Simulation summary

compound; symmetry; case; measured; functional; remark; result
cubic WAg; Pm-3m, cubic; 2 GPa; -; MACE-MPA-0 (machine-learned potential); without LO-TO splitting; highest zone-center phonon 155 cm-1
hexagonal VNbCP; P-6m2, hexagonal; -; -; PET-MAD-S 1.6 (machine-learned potential); -; volume 12 Å³/atom
1T-titanium(IV) selenide; -; 1 GPa; TiSe2 (1T, normal state (1x1x1), P-3m1) at ambient pressure: band gap 0.08 eV (300 K, ARPES); PBE+D3(BJ); -; computed band gap 0.0 eV
tetragonal ordered InP₀.₅As₀.₂₅Sb₀.₂₅; P-42m, tetragonal; -; -; GFN1-xTB (tight binding); -; volume 29 Å³/atom
Ge2ZrTiO6; I4mm; -; -; PBE; -; electron effective mass 0.46 m_e
rhombohedral IrAg; R-3m, rhombohedral; -; -; PBE; -; volume 16 Å³/atom
monoclinic SnGeSi₅C₅; Cm, monoclinic; +1% (001) biaxial strain; -; r2SCAN; -; volume 17 Å³/atom
orthorhombic NbTa₂Si₆; C222, orthorhombic; -; -; PBEsol; -; density of states within about 0.2 eV of the Fermi level 0.366 states/eV per atom
GeSi7; Pm; -; -; HSE06; -; computed band gap 0.9 eV
cubic ThPtSn; F-43m, cubic; -; -; r2SCAN; -; volume 26 Å³/atom
rhombohedral FeCoC₂O₆; R-3, rhombohedral; -; -; LDA; -; "lattice constant a 4.599 Å; lattice constant c 14.35 Å; density 4.451 g/cm³; mean distance to the nearest neighbour 1.442 Å; shortest distance from O to its first shell of neighbours 1.289 Å; longest distance from O to its first shell of neighbours 1.289 Å"
orthorhombic Sc₂AlN₃; Immm, orthorhombic; -3% (001) biaxial strain; -; r2SCAN; -; electron effective mass 0.33 m_e
skutterudite iron triantimonide; -; -0.8% [111] uniaxial strain; -; MACE-MPA-0 (machine-learned potential); -; "energy relative to the unstrained cell 0.473 meV/atom; uniaxial stress, positive in tension -0.783 GPa"
orthorhombic CsPbSnI₅; Fmmm, orthorhombic; -; -; LDA; -; formation energy -1.3 eV/atom
trigonal Cd₆S₅Se; P3m1, trigonal; -; -; PBE; doubtful: it includes the strain energy of another functional's geometry; formation energy -0.6 eV/atom
TaVS5; Pm; at 6 GPa; -; LDA; -; density of states within about 0.2 eV of the Fermi level 0.414 states/eV per atom